Calculations on Li2F3 (R-3c) with SevenNet-l3i5 (machine-learned potential) yield a volume of 10 Å³/atom. When NdFeO3 (Pnma) at ambient pressure is measured, the volume is 11.82 Å³/atom (293 K, diffraction). Calculations on neodymium ferrite (Pm-3m) (at 15 GPa) with PBEsol (remark: not the ground state) yield a volume of 10 Å³/atom. With LDA, we obtain for half-Heusler lanthanum platinum bismuthide a volume of 26 Å³/atom. Calculations on WNbO4 (P-6m2) with r2SCAN+D3(BJ)-ATM yield a volume of 12 Å³/atom. With r2SCAN, we obtain for AgCuPdSn (Pm) (+2.4% isotropic strain within the (100) plane) a volume of 17 Å³/atom. Experiment gives unstrained Se (P3121) a volume of 26.10 Å³/atom (diffraction). With revPBE+D3(BJ), we obtain for elemental selenium (P3_121) (-2.25% isotropic strain within the (0001) plane) a volume of 23 Å³/atom. With MACE-MPA-0 (machine-learned potential), we obtain for BaPbHf2O6 (Pmm2) a volume of 15 Å³/atom. Calculations on LiAuCl2 (Amm2) with SevenNet-l3i5 (machine-learned potential) (remark: doubtful: it relaxed to a cell whose proportions differ from the given one's by over 8%) yield a volume of 25 Å³/atom. Calculations on BaHgAsF (P4/nmm) with SevenNet-l3i5+D3(BJ) (machine-learned potential) yield a volume of 23 Å³/atom. Calculations on GaAlP2 (P3m1) with SCAN yield a volume of 21 Å³/atom. When Na3YCl6 (P21/c) is measured, the volume is 25.23 Å³/atom (293 K, diffraction). With PET-OMat-S (machine-learned potential), we obtain for cryolite-type sodium yttrium chloride a volume of 26 Å³/atom. With LDA, we obtain for Pb3SnSe4 (P4mm) a volume of 27 Å³/atom. With r2SCAN, we obtain for SnPbSeTe (P4/mmm) (+1.5% uniaxial strain along [001]) a volume of 32 Å³/atom. Calculations on Mg2Pb2TeSe3 (R3m) with PBEsol yield a volume of 34 Å³/atom. With PBEsol, we obtain for Cu2Al3 (R-3m) a volume of 14 Å³/atom. With PET-OMAD-S (machine-learned potential), we obtain for In4N2PAs (I-42m) a volume of 21 Å³/atom.